Computed values

Hf2CCl2 in R-3m, No. 166 was studied in rev-vdW-DF2, where its cell volume per atom equals 17.8 Å^3/atom. Within the study of adsorption in HSE06 (starting from r2SCAN's structures), a (110) slab of disilver trioxide in Fdd2, No. 43 is found to have a DFT-HSE06 adsorption energy of atomic hydrogen of -3.40 eV. Within r²SCAN, bismuth copper oxysulfide in P4/nmm, No. 129 is found to have a cell volume per atom of 16.1 Å^3/atom. CaPb3W4O16 in P-4, No. 81 was studied in r²SCAN, where its theoretical density equals 7.86 g/cm³, its energy above the lowest-energy combination of other phases equals 5 meV per atom and its E_coh per atom equals 5.94 eV per atom. BaLaAuZnSi2 in P3m1, No. 156 was studied in r²SCAN, where its ΔHf equals -0.71 eV per atom. CaFe15InSi15O48 in P1, No. 1 was studied in r2SCAN+U, where its shear modulus equals 43 GPa and its Young modulus equals 112 GPa. GdCu8Mg3Si4PTe3Se12 in Pm, No. 6 was studied in HSEsol, where its magnetic moment equals 0.00 μB per atom. Within r²SCAN, Sr4Ca4Co5Fe3O24 in P1, No. 1 is found to have a ΔHf of -2.07 eV per atom. Within HSEsol, CsTbTeCl2 in Pnma, No. 62 (remark: 4f levels left out) is found to have a calculated energy gap of 2.64 eV. Within r²SCAN, Li4CaW3O12 in P2/c, No. 13 is found to have a shear modulus of 32 GPa and a Young modulus of 83 GPa. A (21-30) slab of Na3IrHg2Sn3 in P-62m, No. 189 was studied in r²SCAN, where its E_surf equals 0.53 J m-2. AlGeAsO6 in P42nm, No. 102 was studied in G₀W₀@r2SCAN (with r2SCAN's spin-orbit coupling added), where its calculated minimum direct band gap (G0W0+SOC) equals 4.86 eV and its calculated G0W0+SOC direct–fundamental gap difference equals 0.00 eV. MgNbO3 in P-1 was studied in r²SCAN, where its cell volume per atom equals 11.1 Å^3/atom. The neutral Vac_S defect in CaPbS2 in P4/mmm, No. 123 was studied in r2SCAN+rVV10, where its M_tot(with vacancy) − M_tot(pristine) equals 0.00 μB. Within r²SCAN, the (11-20) surface of θ-TaN in P-6m2 is found to have an E_surf of 3.48 J m-2. SrAu2SnS4 in C2221, No. 20 was studied in r²SCAN, where its compression modulus equals 34 GPa. Ra2Nb2O7 in Cmc21, No. 36 was studied in r2SCAN+rVV10, where its ΔHf equals -3.16 eV per atom. Heusler ScPt2Sn was studied in r²SCAN, where its cell volume per atom equals 17.7 Å^3/atom. When it is measured, the volume is 17.28 Å³/atom (diffraction). MgZnSi2N4 in Pc, No. 7 was studied in HSE06, where its calculated energy gap equals 4.97 eV. Within r2SCAN+rVV10, a (20-1) slab of Ge3SbAs2 in C2/m, No. 12 is found to have an E_surf of 0.17 J m-2. Ni2Cd3Si in Fd-3m was studied in r²SCAN, where its theoretical density equals 8.84 g/cm³, its energy above the lowest-energy combination of other phases equals 84 meV per atom, its E_coh per atom equals 3.04 eV per atom and its total density of states (TDOS) at EF equals 0.35 per eV per atom. The (131) surface of AcBiO2Te in Cmcm was studied in r2SCAN+rVV10, where its E_surf equals 0.77 J m-2. Within r²SCAN, Cu5AlS4 in I-4, No. 82 is found to have a compression modulus of 50 GPa. Within r²SCAN, the (100) surface of GaAl2Sb3 in I-4m2 is found to have an E_surf of 0.62 J m-2.